First-principles data

Formula	Symmetry	System	Theory	Result	measured
Ga1 Ni6 Si1	P4/mmm	-	DFT (PBEsol)	density of states within about 0.2 eV of the Fermi energy 0.926 states/eV per atom; DOS spin polarization near E_F -25.00 %; maximum local spin moment 0.151 μB	-
Al1 N1	F4̄3m	-	PET-OMAD-S (machine-learned potential)	average volume per atom 10.5 Å3/atom	Al1 N1 (P63mc): volume = 10.43 Å³/atom (diffraction)
BaAu2InS4	I222	-	PET-OMat-S (machine-learned potential)	polycrystalline shear modulus in the Voigt-Reuss-Hill approximation 11.99 GPa; Hill-averaged Young's modulus 31.98 GPa; Poisson's ratio ν_H in the Hill approximation 0.333; polycrystalline longitudinal elastic wave velocity v_l 2.765 km/s; polycrystalline transverse sound velocity 1.383 km/s; Debye temperature from elastic constants 156.7 K	-
Au4 In3	I4/mmm	-	PET-OMat-S (machine-learned potential)	average volume per atom 21.0 Å3/atom	-
Ga1 La1 Se2	Pmn2₁	-	TASK	m_h* (harmonic average over directions) 0.387 m_e	-
Ta3NbAs4O4	P1	-	r²SCAN+rVV10	average volume per atom 15.5 Å3/atom	-
Al3 As3 B4 Sb4	R3m	-	DFT (PBEsol)	average volume per atom 20.0 Å3/atom	-
Cd1 Cu2 Se3 Sn1 Te1	Cm	(010) plane strained biaxially by -0.5%	PET-OMAD-S+D3(BJ) (machine-learned potential)	lowest q = 0 optical phonon frequency ν_opt (minus sign if imaginary) 37.73 cm^-1	-
BaAuZnGa2	I-4m2	-	hybrid DFT (HSE06)	average volume per atom 22.9 Å3/atom	-
cubic TiS2	Fd-3m	-0.75% biaxial strain in the (110) plane	DFT (LDA)	average volume per atom 17.7 Å3/atom	unstrained TiS2 (C2/m): volume = 39.12 Å³/atom (diffraction)
ordered Mg₀.₅Hg₀.₅InF₅	P1̄	-	DFT (r2SCAN)	average volume per atom 14.1 Å3/atom	-
ordered Hg₀.₂Cd₀.₈Se₀.₈Te₀.₂	Imm2	-	hybrid DFT (HSE06)	calculated band gap E_g 0.96 eV	-
Ag3 Al1 Sn2 Sr6	C2	under uniaxial strain of -1% in the [001] direction	DFT (PBEsol)	density of states within about 0.4 eV of the Fermi energy 0.695 states/eV per atom; energy difference ΔE with respect to the unstrained lattice 0.378 meV atom⁻¹; stress along the uniaxial loading direction (positive for tension) -0.456 GPa	-
K2 Na2 O1 Se1	P4mm	(100) plane strained biaxially by -1.6%	DFT (PBEsol)	energy difference ΔE with respect to the unstrained lattice 2.337 meV atom⁻¹; half-trace of the in-plane stress tensor (compression negative) -1.084 GPa	-
Ge3 N2 O3	Cmcm	-	DFT (r2SCAN)	ΔH_f -0.89 eV/atom	-
La6 Mo1 Se12	R3̄	-	hybrid DFT (HSE06)	ρ_calc 5.513 g/cc; avg. NN distance r_NN 2.770 Å; cell length a 12.65 Å; unit-cell edge length c 12.23 Å; average Se-site bond length (first coordination sphere) 2.883 Å	-